Simulation summary

When MgGeN2 [R-3m] (constrained to the MgSnN2 lattice) is calculated with WC, the shear modulus (Hill average) is 72.22 GPa, the Young's modulus (Hill average) is 167.3 GPa, the elastic constant C11 is 209.6 GPa, the elastic constant C12 is 48.04 GPa and the elastic constant C13 is -8.68 GPa.
We ran WC on SnSi2O6 [C222] (remark: doubtful: it includes the strain energy of another functional's geometry) and found that its formation energy is -2.26 eV/atom.
When Li6TiCr2F18 [P-3m1] is calculated with PBE+U, the largest spin moment on one atom is 2.030 μB.
We ran DFT-LDA on ordered MoS1.5Te0.5 [Imm2] (+1.6% [100] uniaxial strain) and found that its calculated smallest direct gap is 0.602 eV.
We ran DFT (PBE) on Al3P2As [P3m1] and found that its elastic Debye temperature is 475.2 K.
Experimentally, CoPt (P4/mmm) has a volume of 13.34 Å³/atom (diffraction). When CoPt [Imm2] is calculated with EAM (force field), the volume is 12.9 Å³/atom.
When Ti3AlSi2 [P63/mmc] is calculated with PET-MAD-S 1.6 (machine-learned potential) (remark: without LO-TO splitting), the highest zone-center phonon frequency is 454 cm-1.
When TiGe [F-43m] is calculated with HSE03, the calculated band gap is 0.54 eV.
We ran DFT (PBEsol) on ordered Hf0.4Ti0.6N [Immm] (-0.8% isotropic strain within the (001) plane) and found that its volume is 10.1 Å³/atom.
When HfTaSi2 [Pmm2] (at a pressure of 2.5 GPa) is calculated with RPBE, the density of states within about 0.4 eV of the Fermi level is 0.459 states/eV per atom.
When ordered Mg0.5Cd0.5Ga2O4 [F-43m] (-2% [110] uniaxial strain) is calculated with MACE-MPA-0 (machine-learned potential), the volume is 11.3 Å³/atom.
We ran DFT (PBEsol) on MgScAgTl [F-43m] and found that its lowest optical phonon at the zone centre (negative if imaginary) is 88.31 cm⁻¹.
When ordered Ba0.5Sr0.5ZrO3 [Amm2] (+3% (010) biaxial strain, out-of-plane dimension fixed) is calculated with PET-OMat-S (machine-learned potential), the energy relative to the unstrained cell is 25.33 meV/atom and the mean in-plane stress, positive in tension is 8.246 GPa.
We ran LAK on phenacite-type Ge3N4 and found that its mean electron effective mass is 0.25 m_e.
When HgCePd [P-62m] is calculated with DFT (PBEsol), the volume is 21.7 Å³/atom.
We ran DFT (PBE) on Mn2FeVO6 [P4/mmm] (remark: doubtful: it includes the strain energy of another functional's geometry) and found that its formation energy is -1.35 eV/atom.
When La6CoHg22 [Fm-3m] is calculated with DFT (PBE), the net magnetic moment is 0.04 μB/atom.
When MnSnSe3 [R3] (uniaxial strain ∥ [0001]: +2%, transverse dimensions constant) is calculated with DFT (PBE), the calculated band gap is 0.00 eV.
We ran SevenNet-0 (machine-learned potential) on ordered Sc0.5Ga0.5N [Cm] and found that its volume is 13.1 Å³/atom.
Measurements on unstrained SiC (51-layer polytype, R3m) find a volume of 10.34 Å³/atom (diffraction). We ran Tersoff (force field) on 51R-SiC [R3m] (+1.6% biaxial strain in the (0001) plane) and found that its volume is 10.7 Å³/atom.
In experiments on unstrained AgCl (Fm-3m), the band gap is 3.2 eV (298 K). When zincblende AgCl (+2% [110] uniaxial strain) is calculated with GFN1-xTB (tight binding), the calculated band gap is 2.63 eV.
We ran DFT (PBEsol) on In2AlP3 [I-4m2] (remark: without LO-TO splitting) and found that its highest zone-center phonon frequency is 406 cm-1.
We ran GFN1-xTB (tight binding) on ordered Hf0.25Ti0.75O2 [C2/m] ([001], [010] shear strain component = +1.2%) and found that its hole mass (harmonic mean over directions) is 0.796 m_e, its energy relative to the unstrained cell is 0.392 meV/atom and its shear stress is 1.075 GPa.
When InAl2P2As [Imm2] is calculated with HSE06@PBE, the calculated band gap is 2.04 eV.
Measurements on unstrained K3As (P63/mmc) find a volume of 36.99 Å³/atom (diffraction). When K3As [Fm-3m] (+1% isotropic strain within the (110) plane) is calculated with DFT (PBEsol), the volume is 32.9 Å³/atom.
As measured, Ru2FeSn (Fm-3m) has an ordered moment of 3.16 μB (for Fe, at 15 K, by neutron diffraction, on a powder). We ran LDA (VWN) on Ru2FeSn [Fm-3m] and found that its density of states within about 0.2 eV of the Fermi level is 0.783 states/eV per atom, its mean Fermi velocity is 3.096 10⁵ m/s, its spin polarisation near the Fermi level is 44.57 % and its largest spin moment on one atom is 3.003 μB.
We ran PBE+D3(BJ) on ordered W0.5Mo0.5S1.5Se0.5 [P3m1] and found that its shear modulus (Hill average) is 46.45 GPa, its Young's modulus (Hill average) is 111.5 GPa, its elastic constant C11 is 229.6 GPa, its elastic constant C12 is 49.39 GPa and its elastic constant C13 is 11.22 GPa.
Experiment gives unstrained GeO2 (P42/mnm) a volume of 9.22 Å³/atom (diffraction). When rutile GeO2 (+2% [100] uniaxial strain) is calculated with DFT-LDA, the volume is 9.1 Å³/atom.
We ran HSE06@PBE on Ca4BiSbO [I4mm] and found that its calculated band gap is 1.67 eV.
When unstrained Mo2C (alpha-Mo2C, orthorhombic, Pbcn) is measured, the band gap is 0 eV (a metal, no gap). We ran DFT-LDA on Mo2C [Pbcn] (+1% biaxial strain in the (001) plane, other dimensions held) and found that its calculated band gap is 0.00 eV.
We ran DFT (r2SCAN) on ordered Si0.125Ge0.875 [Cm] (+2% (010) biaxial strain, out-of-plane dimension fixed) and found that its energy relative to the unstrained cell is 9.714 meV/atom and its mean in-plane stress, positive in tension is 3.572 GPa.
We ran DFT (PBEsol) on ordered Sn0.125Si0.375Ge0.5 [P-43m] (-2% isotropic strain within the (001) plane) and found that its density is 4.594 g/cm³, its mean distance to the nearest neighbour is 2.421 Å, its shortest distance from Ge to its first shell of neighbours is 2.401 Å, its longest distance from Ge to its first shell of neighbours is 2.554 Å and its strain normal to the (001) plane is 1.613 %.